Computed values

crystal & space group & system & functional & remark & result & measured \\
\hline
Sc2AsTe & R-3m, #166 & - & hybrid DFT (HSE06) & - & density of states within about 0.2 eV of the Fermi level 0.375 states/eV per atom; mean Fermi velocity 5.784 10⁵ m/s & - \\
ordered Ga0.25In0.75P0.25As0.75 & Cm, #8 & - & DFT (r2SCAN) & - & formation energy -0.39 eV per atom & - \\
ordered Mg0.5Hg0.25Zn0.25Se & Pmm2, #25 & - & hybrid DFT (HSE06) & - & theoretical band gap 2.01 eV & - \\
Co3NiTe8 & R-3, #148 & - & DFT (PBEsol) & - & volume 20.2 Å³ per atom & - \\
CoIr7 & Fm-3m, #225 & - & vdW-DF2 & - & theoretical band gap 0.00 eV & - \\
NbCoRuSi2 & I-4m2, #119 & keeping the NbCoNiSi2 lattice & hybrid DFT (HSE06) & doubtful: the cells may be in different spin or electronic states, so their differences needn't come from the stated change & density of states within about 0.2 eV of the Fermi level 0.381 states/eV per atom & - \\
NbPt2 & I4/mmm, #139 & - & r2SCAN+SOC & - & volume 16.2 Å³ per atom & NbPt2 (Immm): volume 15.60 Å³/atom (diffraction) \\
CdZn3Se3Te & Pmm2 & -1.2% uniaxial strain along [010] & revTPSS & - & theoretical band gap 0.89 eV & - \\
ordered K1.5Na0.5Mo0.5W0.5O4 & P3m1, #156 & - & G0W0+BSE & - & binding energy of the lowest direct exciton 3.120 eV; energy of the lowest bright exciton 4.353 eV; refractive index at 589 nm with excitons 1.691 & - \\
TiWS2Te2 & P3m1 & - & r2SCAN+D3(BJ) & - & density 6.843 g/cm³; mean distance to the nearest neighbour 2.527 Å; lattice constant a 3.432 Å; lattice constant c 13.11 Å; mean distance from the W site to its 6 nearest neighbours 2.584 Å & - \\
BePbSb2 & I-42d, #122 & under biaxial strain of +2% in the (100) plane, other dimensions fixed & hybrid DFT (HSE06) & - & theoretical band gap 0.00 eV & - \\
ordered Ba0.25Ca0.75Se & Cmmm, #65 & - & hybrid DFT (HSE06) & - & theoretical band gap 2.87 eV & - \\
NbIrCo2 & P4/mmm, #123 & -0.8% isotropic strain within the (110) plane & N12 & - & volume 12.6 Å³ per atom & - \\
TaNb2Au6 & R-3m & at 4 GPa & DFT (PBEsol) & - & density of states within about 0.2 eV of the Fermi level 0.288 states/eV per atom & - \\
Nb2Ag & I4/mmm, #139 & - & DFT (PBEsol) & - & density of states within about 0.2 eV of the Fermi level 0.715 states/eV per atom; Drude plasma energy (mean over directions) 6.132 eV; Drude plasma energy (in the basal plane) 6.614 eV; Drude plasma energy (along c) 5.031 eV; resistivity times mean free path, ρλ (mean over directions) 8.522 10⁻¹⁶ Ω m²; resistivity times mean free path, ρλ (in the basal plane) 7.143 10⁻¹⁶ Ω m² & - \\
TiAs & P-6m2, #187 & - & hybrid DFT (HSE06) & - & magnetic moment 0.46 μB per atom & - \\
Zr3Bi & P6_3/mmc, #194 & - & MS1 & - & volume 22.8 Å³ per atom & - \\
Zr2O & P-3m1, #164 & - & hybrid DFT (HSE06) & without LO-TO splitting & highest zone-center phonon 418 cm⁻¹ & - \\
Zn6HfO8 & Fm-3m & - & HISS & without LO-TO splitting & highest zone-center phonon 694 cm⁻¹ & - \\
L12 TiPt3 & Pm-3m, #221 & uniaxial strain ∥ [111]: +2% & optB86b-vdW & - & volume 15.3 Å³ per atom & unstrained TiPt3 (Pm-3m): volume 14.80 Å³/atom (diffraction) \\
AgAuS & P2_1/m, #11 & under biaxial strain of +2% in the (100) plane, other dimensions fixed & r2SCAN+rVV10 & - & energy relative to the unstrained cell 6.129 meV/atom; mean in-plane stress, positive in tension 2.188 GPa & - \\
HgS & P4_2/mnm, #136 & - & DFT (LDA) & - & volume 25.9 Å³ per atom & HgS (F-43m): volume 25.05 Å³/atom (diffraction) \\
BeMgCd2Te4 & P-42m, #111 & +0.8% isotropic strain within the (001) plane & DFT (PBEsol) & - & lowest optical phonon at the zone centre (negative if imaginary) 36.71 cm⁻¹; mean electronic relative permittivity 7.698; long-wavelength refractive index (mean over directions) 2.775; birefringence (extraordinary less ordinary index) 0.002 & - \\
Ag2CdGeSe3S & Cm & - & DFT (PBEsol) & - & highest zone-centre vibration of the computed cell 338.3 cm⁻¹; energy of mixing from Ag2CdGeS4 and Ag2CdGeSe4 in the I-42m structure 1.487 meV/atom & - \\
Ca3AlO & Pm-3m & +0.5% uniaxial strain along [110] & DFT (r2SCAN) & - & density of states within about 0.2 eV of the Fermi level 0.636 states/eV per atom & - \\
SrLaPd2 & P4/mmm, #123 & - & GAM & doubtful & mean Fermi velocity 3.666 10⁵ m/s & - \\
Ba2AgAs & R-3m & - & DFT (PBEsol) & - & elastic Debye temperature 151.2 K & - \\
SrCuP & P6_3/mmc, #194 & - & DFT (PBEsol) & - & lowest optical phonon at the zone centre (negative if imaginary) 97.82 cm⁻¹ & - \\
ordered Cs0.5Li0.5CuBr2 & I222, #23 & - & BLYP & - & volume 34.8 Å³ per atom & - \\
Sn7C & P-43m, #215 & - & DFT (r2SCAN) & - & formation energy 0.41 eV per atom & - \\
Y2Ni2Te & P-6m2, #187 & +1% isotropic strain within the (0001) plane & DFT (r2SCAN) & - & strain normal to the (0001) plane -0.938 % & - \\
Ca3MoO6 & R-3 & - & hybrid DFT (HSE06) & without LO-TO splitting & highest zone-center phonon 801 cm⁻¹ & - \\